Computed values

[r2SCAN+U+rVV10] KLiWBr6 (space group P-31c): sizes of spin moments (with spin-orbit coupling, W) = 1.36 μB, net spin moment (with spin-orbit coupling) = 1.94 μB per formula unit
[r2SCAN+U+rVV10] V3Br8 (space group R-3m): formation energy = -1.08 eV per atom
[DFT-r2SCAN] Ta2FeCoRh2Zn2 (space group P-4m2): states at Fermi level with spin-orbit coupling = 0.41 per eV per atom, cohesive energy with spin-orbit coupling = 5.07 eV/atom
[DFT-r2SCAN] BaCu2BSe4 (space group I-42m): electrons per atom (filled shells, Ba 5p) = 6.0, band centre from the Fermi level (filled shells, Ba 5p) = -12.35 eV, electrons per atom (filled shells, Cu 3d) = 9.7, band centre from the Fermi level (filled shells, Cu 3d) = -2.08 eV, electrons per atom (filled shells, B 2p) = 2.3, electrons per atom (filled shells, Se 4p) = 4.7
[r2SCAN+rVV10] C5H3Cl2HgI2N (space group C2/c): mean Bader charge (Hg) = 0.52 e, mean Bader charge (C) = 0.28 e, mean Bader charge (N) = -1.31 e, mean Bader charge (H) = 0.12 e, mean Bader charge (I) = -0.28 e, mean Bader charge (Cl) = -0.21 e
[DFT-r2SCAN] Y2PtAuIn4 (space group Amm2): electrons per atom (filled shells, Y 4d) = 2.1, band centre from the Fermi level (filled shells, Y 4d) = -2.49 eV, electrons per atom (filled shells, Pt 5d) = 9.0, band centre from the Fermi level (filled shells, Pt 5d) = -3.60 eV, electrons per atom (filled shells, Au 5d) = 9.5, band centre from the Fermi level (filled shells, Au 5d) = -5.48 eV
[DFT-r2SCAN] Ba2GaSn6 (space group Fm-3m): permittivity at 633 nm (ε1) = -2.2, permittivity at 633 nm (ε2) = 28
[DFT-HSE06] Rb2HoPuTe4 (space group P2/m) (remark: 4f levels left out): calculated band gap = 1.95 eV
[DFT-r2SCAN] CoNi8 (space group I4/mmm): plasma frequency = 6.65 eV, rms Fermi velocity = 4.74 ×10⁵ m/s, resistivity times mean free path = 7.09 ×10⁻¹⁶ Ω m², lowest plasma frequency = 6.54 eV, highest plasma frequency = 6.71 eV, resistivity times mean free path along best axis = 6.97 ×10⁻¹⁶ Ω m²
[r2SCAN+rVV10] La5SeS4 (space group Immm): mean Bader basin volume (La) = 22.7 Å³, mean Bader basin volume (Se) = 31.4 Å³, mean Bader basin volume (S) = 28.2 Å³
[DFT-r2SCAN] Ce2CdO2Se2 (space group P42/nmc): density = 6.40 g/cm³
[r2SCAN+U shifted to the HSE06 gap] In2UMoO8 (space group Cmmm): calculated onset above band gap = 0.20 eV, onset of direct absorption at 10 per μm = 3.56 eV, direct absorption at 589 nm = 1.2 per μm, efficiency of an ideal solar cell 0.5 μm thick by direct absorption = 14.9 %
[DFT-r2SCAN] EuMgGe (space group Pnma): log moment slope with log volume = -0.01, hydrostatic bulk modulus = 47.5 GPa
[DFT-r2SCAN] MoPt2Cu (space group P4/mmm): mean interband ε2 from 800 to 2500 nm = 48
[r2SCAN+rVV10 shifted to the HSE06 gap] Nb3TeBr3Cl4 (space group P3m1): refractive index at long wavelengths = 2.58, electronic permittivity = 6.66, refractive index at 589 nm = 2.49, birefringence at long wavelengths = 0.325, birefringence at 589 nm = 0.250, onset of direct absorption at 1 per μm = 1.59 eV
[r2SCAN+rVV10] Ag3NbBr2Cl6 (space group C2/m): energy above hull = 30 meV/atom, cohesive energy = 3.28 eV/atom, density = 4.35 g/cm³
[DFT-r2SCAN] YGaO3 (space group C2/c): field gradient Vzz (Ga) = -5.35 ×10²¹ V/m², field gradient's asymmetry (Ga) = 0.36, quadrupole coupling size (Ga) = 22.1 MHz, highest NQR line (Ga) = 11.3 MHz
[DFT-r2SCAN] Ag2Ru2O7 (space group Fd-3m): mean spins with what they induce (Ru) = 1.69 μB
[DFT-r2SCAN] Gd2PdPt3Sn2 (space group P3m1): sizes of spin moments (with spin-orbit coupling, Gd) = 7.06 μB, net spin moment (with spin-orbit coupling) = 14.54 μB per formula unit
[r2SCAN+U] KBe2MoF8 (space group R-3): mean Bader charge (K) = 0.92 e, mean Bader charge (Be) = 1.78 e, mean Bader charge (Mo) = 2.23 e, mean Bader charge (F) = -0.84 e
[r2SCAN+rVV10] BiInSn2S5 (space group Cmc2_1): mean Bader charge (Bi) = 1.34 e, mean Bader charge (In) = 1.30 e, mean Bader charge (Sn) = 1.08 e, mean Bader charge (S) = -0.96 e
[DFT-r2SCAN] La3MgP2N6 (space group P-3m1): formation energy = -1.29 eV per atom
[DFT-r2SCAN] cubic niobium-three-tin: plasma frequency = 3.62 eV, rms Fermi velocity = 2.63 ×10⁵ m/s, resistivity times mean free path = 10.8 ×10⁻¹⁶ Ω m², spin polarisation of current = -27 %
[r2SCAN+rVV10] C7H7NO5U (space group P-1): volume = 10.2 Å³ per atom [experiment: volume 10.60 Å³/atom (100 K, diffraction)]
[DFT-r2SCAN] Ti6GaSb (space group Amm2): states at the Fermi level per eV per atom of its element (Ti 3d) = 0.79, states at the Fermi level per eV per atom of its element (Ga 4s) = 0.007, states at the Fermi level per eV per atom of its element (Ga 4p) = 0.21, states at the Fermi level per eV per atom of its element (Sb 5s) = 0.006, states at the Fermi level per eV per atom of its element (Sb 5p) = 0.078
[r2SCAN+rVV10] C20H22Mo2N2O8 (space group P-1): elastic constant (C24) = -3.2 GPa, elastic constant (C25) = -7.7 GPa, elastic constant (C26) = 2.6 GPa, elastic constant (C34) = -4.7 GPa, elastic constant (C35) = 1.1 GPa, elastic constant (C36) = 5.0 GPa
[DFT-r2SCAN] Na2In2(HPO4)4·H2O (space group P-1): nearest neighbours (H–O) = 0.96 Å, nearest neighbours (P–O) = 1.51 Å, nearest neighbours (In–O) = 2.10 Å, nearest neighbours (Na–O) = 2.32 Å
[DFT-r2SCAN] TbNi4Si (space group Cmmm) (remark: metallic, and in good metals electrons carry most of the heat): electronic thermal conductivity by Wiedemann Franz at 300 K = 47 W/(m K), bulk over shear modulus = 2.19, longitudinal sound speed = 5.59 km/s, transverse sound speed = 2.98 km/s, mean sound speed = 3.33 km/s, Debye temperature = 418 K, minimum lattice thermal conductivity = 1.1 W/(m K)
[DFT-r2SCAN] BaCa2MgSi2O8 (space group P-3): bulk modulus = 114 GPa
[DFT-r2SCAN] Ba3Zn3Al (space group Cmcm): shear modulus = 12.3 GPa, Young's modulus = 31.5 GPa, Poisson ratio = 0.28, density = 4.83 g/cm³, hydrostatic bulk modulus = 22.4 GPa, universal anisotropy index = 1.5
[r2SCAN+U] manaksite (KNaMnSi4O10): elastic constant (C11) = 167 GPa, elastic constant (C12) = 31.4 GPa, elastic constant (C13) = 31.7 GPa, elastic constant (C22) = 48.0 GPa, elastic constant (C23) = 39.4 GPa, elastic constant (C33) = 138 GPa
[r2SCAN+U] Rb3PbNi2F9 (space group P-3m1): electron density of states mass = 5.6 m_e, effective density of conduction states at 300 K = 3.4e+20 per cm³, distance to the next conduction band of its spin = 0.07 eV, hole mass = 2.3 m_e, hole density of states mass = 3.3 m_e, effective density of valence states at 300 K = 1.5e+20 per cm³